## NaCl-type caesium fluoride
PBE+D3 results
elastic stiffness coefficient c33: 44.1 GPa
elastic stiffness coefficient c44: 7.5 GPa
elastic stiffness coefficient c66: 7.5 GPa
measured: C44 = 7.03 GPa (NaCl structure, single crystal, 298 K, adiabatic, ultrasonic)

## Nb4AlC3 MAX phase
BLYP results
elastic stiffness coefficient c33: 312 GPa
elastic stiffness coefficient c44: 139 GPa
elastic stiffness coefficient c66: 137 GPa

## kagome CsTi3Bi5
BEEF-vdW results
elastic stiffness coefficient c33: 16.5 GPa
elastic stiffness coefficient c44: 8.8 GPa
elastic stiffness coefficient c66: 21.4 GPa

## O'3-sodium nickel dioxide [C2/m]
r²SCAN0 results
elastic stiffness coefficient c33: 238 GPa
elastic stiffness coefficient c44: 77.7 GPa
elastic stiffness coefficient c66: 103 GPa

## antifluorite sodium monosulfide
revPBE+D3 results
elastic stiffness coefficient c33: 56.2 GPa
elastic stiffness coefficient c44: 18.9 GPa
elastic stiffness coefficient c66: 18.9 GPa
measured: C44 = 21.3 GPa (antifluorite)

## rutile germanium(IV) oxide [P4_2/mnm]
MS2 results
elastic stiffness coefficient c33: 591 GPa
elastic stiffness coefficient c44: 155 GPa
elastic stiffness coefficient c66: 248 GPa
measured: C33 = 599.4 GPa (rutile structure, 298 K), C44 = 161.5 GPa (rutile structure, 298 K), C66 = 258.4 GPa (single crystal, ultrasonics)

## TiP-type molybdenum monocarbide
r²SCAN+D4 results
elastic stiffness coefficient c33: 501 GPa
elastic stiffness coefficient c44: 157 GPa
elastic stiffness coefficient c66: 191 GPa

## sillenite-type Bi12TiO20
r²SCAN+rVV10 results
elastic stiffness coefficient c33: 139 GPa
elastic stiffness coefficient c44: 27.1 GPa
elastic stiffness coefficient c66: 27.1 GPa
measured: C44 = 24 GPa (295 K)

## hexagonal close-packed elemental magnesium
r²SCAN+rVV10 results
elastic stiffness coefficient c33: 76.6 GPa
elastic stiffness coefficient c44: 23.0 GPa
elastic stiffness coefficient c66: 19.9 GPa
measured: C33 = 58.7 GPa (hexagonal, single crystal), C44 = 16.4 GPa (single crystal, 298 K), C66 = 16.9 GPa (hexagonal, single crystal, 298 K)

## YbTe [Fm-3m]
r²SCAN+D3 results
elastic stiffness coefficient c33: 121 GPa
elastic stiffness coefficient c44: 22.4 GPa
elastic stiffness coefficient c66: 22.4 GPa

## manganese(II) aluminate spinel
rVV10 results
elastic stiffness coefficient c33: 253 GPa
elastic stiffness coefficient c44: 90.9 GPa
elastic stiffness coefficient c66: 90.9 GPa
measured: C44 = 124.9 GPa (single crystal, Brillouin scattering)

## gadolinium orthoferrite (GdFeO3)
HSEsol results
elastic stiffness coefficient c33: 320 GPa
elastic stiffness coefficient c44: 97.8 GPa
elastic stiffness coefficient c66: 123 GPa

## Ni3V2O8 [Cmce]
revPBE results
elastic stiffness coefficient c33: 201 GPa
elastic stiffness coefficient c44: 58.0 GPa
elastic stiffness coefficient c66: 54.0 GPa

## 2H-stannic sulfide [P-3m1]
rev-vdW-DF2 results
elastic stiffness coefficient c33: 27.7 GPa
elastic stiffness coefficient c44: 9.6 GPa
elastic stiffness coefficient c66: 44.5 GPa
measured: C33 = 39 GPa (2H (also labelled 1T), trigonal berndtite, single crystal, 295 K, rho*v_L^2 from time-domain Brillouin scattering velocity)

## Ca2N [R-3m]
r²SCAN+rVV10 results
elastic stiffness coefficient c33: 59.4 GPa
elastic stiffness coefficient c44: 3.5 GPa
elastic stiffness coefficient c66: 39.4 GPa

## β-AgI [P63mc]
vdW-DF3-opt2 results
elastic stiffness coefficient c33: 42.4 GPa
elastic stiffness coefficient c44: 4.0 GPa
elastic stiffness coefficient c66: 4.5 GPa
measured: C33 = 35.4 GPa (wurtzite, 298 K), C44 = 3.7 GPa (wurtzite, 298 K), C66 = 3.99 GPa (wurtzite, 298 K)